Mn2Zr2CSi2 (I4/mmm)
functional: hybrid DFT (HSE06)
remark: doubtful: the run may have ended in a false, metastable or unconverged electronic or spin state
density of states N(E) averaged over approximately E_F ± 0.2 eV: 0.372 states/eV per atom
spin polarization near the Fermi level: 8.25 %
highest spin moment of any atom: 1.594 μ_B

Mg8Si3GeO16 (Pm)
functional: revTPSS
strong-absorption edge at α = 10 × 10⁴ cm⁻¹: 5.486 eV
reflectivity at 589 nm: 7.261 %
real refractive index (589 nm): 1.738
k at 589 nm: 0.000
real refractive index (193 nm): 1.960
k at 193 nm: 0.251

D022 NbAl3
functional: PET-MAD-S 1.6 (machine-learned potential)
formation energy from the elements: -0.47 eV per atom

ordered Hf0.25Ti0.75O2 (Cm)
functional: DFT-PBEsol
directionally averaged hole effective mass (harmonic mean): 2.667 m₀

LaZnGa (C2/m)
functional: hybrid DFT (HSE06)
remark: doubtful: it includes the strain energy of another functional's geometry
formation energy from the elements: -0.62 eV per atom

BaIn2O4 (P21/m), (100) plane strained biaxially by +0.8%
functional: DFT (r2SCAN)
remark: doubtful
directionally averaged hole effective mass (harmonic mean): 1.586 m₀

MgCd2HgS4 (I-42m), uniaxially strained by +1.6% along [100]
functional: hybrid DFT (HSE06)
strong-absorption edge at α = 10 × 10⁴ cm⁻¹: 3.676 eV
reflectivity at 589 nm: 17.28 %
real refractive index (589 nm): 2.422
k at 589 nm: 0.006
real refractive index (193 nm): 2.530
k at 193 nm: 1.080

MnSn2 (I4/mcm), uniaxially strained by +1.6% along [001]
functional: SevenNet-l3i5 (machine-learned potential)
cell volume per atom: 20.0 Å3/atom
expt.: unstrained MnSn2 (I4/mcm): volume 20.13 Å³/atom (diffraction)

beta-MoGe2 (I4/mmm), uniaxially strained by -1.5% along [100]
functional: DFT (r2SCAN)
computed band gap: 0.00 eV
expt.: unstrained MoGe2 (phase not stated): band gap 0 eV (metallic, no gap)

Ti2InN (P63/mmc), -1.6% uniaxial strain along [1-100]
functional: DFT-PBEsol
cell volume per atom: 13.9 Å3/atom

Sc3InO6 (R3)
functional: hybrid DFT (HSE06)
strong-absorption edge at α = 10 × 10⁴ cm⁻¹: 6.045 eV
reflectivity at 589 nm: 11.36 %
real refractive index (589 nm): 2.017
k at 589 nm: 0.000
real refractive index (193 nm): 2.965
k at 193 nm: 0.512

Zr2TiVS8 (P-3m1), pressurized to 1 GPa
functional: r2SCANh
highest spin moment of any atom: 1.286 μ_B

RuCu3Al6 (P3m1), +2.4% shear deformation between [1-100] and [0001]
functional: PET-MAD-S 1.6 (machine-learned potential)
elastic strain energy: 1.955 meV/atom
shearing stress: 1.720 GPa

La3RuSi (Pm-3m)
functional: SOGGA
polycrystalline Poisson's ratio ν (Hill average): 0.307
longitudinal sound speed in the polycrystalline material: 4.030 km/s
shear sound speed (polycrystalline): 2.126 km/s
Debye characteristic temperature from elastic data: 229.1 K

In2BiSe (Imma)
functional: DFT (r2SCAN)
remark: doubtful
energy difference ΔE with respect to the C2/m ordered configuration: 26.34 meV/atom

NaMnAsO4 (I-4)
functional: DFT (LDA)
highest spin moment of any atom: 4.192 μ_B